First-principles data

| crystal | symmetry | case | experiment | functional | remark | result |
|---|---|---|---|---|---|---|
| In1 O4 Sr1 V1 | I4mm, tetragonal | lattice parameters set to SrInCrO₄ values | - | rSCAN | - | calculated band-gap energy 0.00 eV |
| ScSb3SeTe5 | Cm | - | - | rSCAN | doubtful: it includes the strain energy of another functional's geometry | formation enthalpy -0.38 eV per atom |
| SnGeSi | Pmm2 | -0.75% uniaxial strain along [001] | - | PBEsol | - | calculated band-gap energy 0.00 eV |
| Fe6GaSn | P-6m2 | no spin | - | PBEsol | doubtful | mean nearest-neighbor separation 2.460 angstrom |
| cubic CsPbCl3 | Pm-3m | +0.8% biaxial strain in the (001) plane | unstrained CsPbCl3 (cubic perovskite, Pm-3m): density = 4.168 g/cm³ (323 K, X-ray) | PBE | - | mass density 3.897 g cm⁻³; mean nearest-neighbor separation 3.108 angstrom; shortest Cs nearest-neighbour distance 4.060 angstrom; maximum distance from Cs to its first-shell neighbors 4.081 angstrom; strain perpendicular to the (001) plane -0.256 % |
| β-Si₃N₄ | - | starting from the P63 structure | - | RPBE+D3 | doubtful: it includes the strain energy of another functional's geometry | total energy with respect to the I4̄3d structure -79.66 meV atom⁻¹ |
| Ge2STe | Cm | - | - | GW (G0W0@PBE) | - | calculated direct gap Eg,dir 0.493 eV |
| α-BeBr₂ | - | ε_[001] = +3%, uniaxial | - | PBE+D3(BJ) | - | maximum distance from Br to its first-shell neighbors 2.198 angstrom; mean transverse normal strain -0.549 % |
| WSe2 | - | sheet, on the lattice of WS2 | - | HSE06@PBE | - | ionization potential (IP) 5.14 eV |
| Ga3 In1 O6 | Cm, monoclinic | +2.4% (100) biaxial strain | - | CHGNet 0.3.0 (machine-learned potential) | - | energy difference ΔE with respect to the unstrained lattice 5.882 meV atom⁻¹; average in-plane stress (tensile positive) 3.266 GPa |
| Al5 B1 N6 | R3, rhombohedral | +1% biaxial strain in (0001), no Poisson relaxation | - | PBEsol | - | hole eff. mass (directional harmonic avg.) 0.668 m₀; energy difference ΔE with respect to the unstrained lattice 3.175 meV atom⁻¹; average in-plane stress (tensile positive) 5.394 GPa |
| Al6 Ta1 Ti2 | C222, orthorhombic | at 20 GPa | - | LAK | doubtful: the average over energy may be far from the value at the Fermi level itself, and can even change the other way | mean density of states in a window of roughly ±0.2 eV centred on EF 0.904 states/eV per atom |
| Ag1 Mo1 | P6̄m2, hexagonal | - | - | LDA | - | mean atomic volume 15.5 Å^3/atom |
| NiPd | P-3m1 | - | - | EAM (force field) | - | wavenumber of the lowest-lying optical phonon at the Brillouin zone centre (negative if imaginary) 65.44 1/cm |
| TiWO5 | I4mm | - | - | PET-OMAD-S (machine-learned potential) | - | mean atomic volume 17.4 Å^3/atom |
| alpha-Ti | - | +1.5% strain along [11̄00], no Poisson relaxation | - | PET-OMAD-S (machine-learned potential) | - | energy difference ΔE with respect to the unstrained lattice 2.125 meV atom⁻¹; stress along the uniaxial loading direction (positive for tension) 2.430 GPa |
| cotunnite (PbCl2) | Pnma | +0.8% uniaxial strain along [100] | PbCl2 (Pnma): a = 7.608, b = 4.525, c = 9.03 Å (diffraction, on the paper's own axes); unstrained PbCl2 (Pnma): density = 5.85 g/cm³ (specific gravity) | PBEsol | - | lattice parameter a 7.606 angstrom; b-axis length 4.470 angstrom; c lattice constant 9.067 angstrom; mass density 5.992 g cm⁻³; mean nearest-neighbor separation 2.846 angstrom; shortest Cl nearest-neighbour distance 2.828 angstrom |
| Co1 Cu2 Ti1 | P4mm, tetragonal | - | - | EAM (force field) | doubtful: it relaxed to a cell whose proportions differ from the given one's by over 8% | wavenumber of the lowest-lying optical phonon at the Brillouin zone centre (negative if imaginary) 172.5 1/cm |
| Ge2 Mo1 Si2 W1 | Cmmm, orthorhombic | shear strain of +0.75% between the [100] and [010] directions | - | PET-OMAD-S (machine-learned potential) | - | energy difference ΔE with respect to the unstrained lattice 0.342 meV atom⁻¹; τ 1.073 GPa |
| ZrHfO4 | P-4m2 | - | - | rev-vdW-DF2 | without LO-TO splitting | highest phonon wavenumber at q = 0 (without LO–TO splitting) 665 1/cm |
| S1 Te1 Zn2 | P3m1, trigonal | - | ZnS0.5Te0.5 (alloy): band gap = 2.36 eV | GW (G0W0@PBE) | - | calculated band-gap energy 1.14 eV |
| C1 Mn2 Re1 Sn1 | P4/mmm, tetragonal | - | - | PBEsol | - | mean atomic volume 12.4 Å^3/atom |
| cubic CaZrO₃ | Pm3̄m, cubic | - | CaZrO3 (Pnma): bulk modulus = 154 GPa | PBE | - | incompressibility 155 GPa |
| layered perovskite Sr₂VO₄ | - | +1.5% (110) biaxial strain | - | optB86b-vdW | - | net magnetic moment μ 0.12 μB/atom |
| Al1 As1 In1 Sb1 | Pmm2, orthorhombic | ε_[001] = +1.2%, uniaxial | - | SCAN | - | mean atomic volume 28.6 Å^3/atom |
| cubic Laves phase Au₂Na | - | ε_[110] = +0.75%, uniaxial | unstrained Au2Na (Fd-3m): volume = 20.16 Å³/atom (diffraction) | PBEsol | - | mean atomic volume 20.3 Å^3/atom |
| ZrVN2 | P4/mmm | +0.75% uniaxial strain along [110] | - | PBEsol | - | mean transverse normal strain -0.122 % |
| Ag2AuSn | Pmm2 | - | - | PBEsol | - | mean density of states in a window of roughly ±0.2 eV centred on EF 0.276 states/eV per atom |
| Hf1 N6 Ta3 Zr2 | Pmm2, orthorhombic | +0.5% (010) biaxial strain | - | PBE | - | mean density of states in a window of roughly ±0.4 eV centred on EF 0.368 states/eV per atom; energy difference ΔE with respect to the unstrained lattice 1.147 meV atom⁻¹; average in-plane stress (tensile positive) 3.135 GPa |
| NaFeO2 | C2/m | +2% biaxial strain in the (001) plane | unstrained NaFeO2 (Pna21): volume = 13.60 Å³/atom (diffraction) | PBEsol | - | mean atomic volume 10.7 Å^3/atom |
| In2ScAlO6 | Cm | - | - | LDA | doubtful | hole eff. mass (directional harmonic avg.) 3.177 m₀ |
| 1T-TiTe₂ | P3̄m1, trigonal | at 2 GPa | - | PBE+D3(BJ) | - | basal-plane ρλ 14.82 10⁻¹⁶ Ω m²; ρ0λ along c 42.62 10⁻¹⁶ Ω m² |